First-principles data

Measurements on Cu1 O1 (C2/c) at ambient pressure find a volume of 9.85 Å³/atom (diffraction). DFT (LDA) predicts that Cu1 O1 [F4̄3m] (at 1 GPa) has a volume of 11 Å³/atom.
PET-OMat-S+D3(BJ) (machine-learned potential) gives Mo4SSe4Te3 [P3m1] (+3% biaxial strain in the (0001) plane, other dimensions held) (remark: without LO-TO splitting) a highest zone-center phonon of 394 cm-1.
LDA (VWN) predicts that Cu2 Ni1 Sn1 [Amm2] has a computed band gap of 0.0 eV.
EAM (force field) gives FePt2Ni9 [Cmmm] a shear modulus (Hill average) of 71.83 GPa and a Young's modulus (Hill average) of 192.1 GPa.
DFT-PBEsol predicts that Ge1 Si3 W2 [Pm] (+3% axial strain in the [001] direction) has a density of states within about 0.4 eV of the Fermi level of 0.169 states/eV per atom, an energy relative to the unstrained cell of 15.84 meV/atom and a uniaxial stress, positive in tension of 11.86 GPa.
DFT-PBEsol gives Li1 Mn1 S2 [C2/m] (remark: not the ground state) a formation energy of -0.9 eV/atom.
LAK gives O8 Si1 Zr3 [P2/m] an electron effective mass of 0.76 m_e.
optB88-vdW gives Ag1 Pd1 Si2 [Cmcm] a volume of 17 Å³/atom.
DFT (LDA) predicts that Ga1 S1 Se1 Tl1 [P3m1] (remark: doubtful: it includes the strain energy of another functional's geometry) has a formation energy of -0.3 eV/atom.
DFT-PBE predicts that Au1 Cs2 F6 Ni1 [Fm3̄m] has a density of 6.203 g/cm³, a mean distance to the nearest neighbour of 2.249 Å, a lattice constant a of 8.796 Å and a mean distance from the Ni site to its 6 nearest neighbours of 1.977 Å.
Experimentally, unstrained WS2 (P63/mmc) has a highest zone-centre phonon of 438.3 cm⁻¹ (powder, 300 K, infrared reflectance). rev-vdW-DF2 gives WS2 [P63/mmc] (on the lattice of WSe2) (remark: without LO-TO splitting) a highest zone-center phonon of 404 cm-1.
GW (G0W0@PBE) predicts that HfZrTiO6 [P3m1] has a computed band gap of 3.3 eV.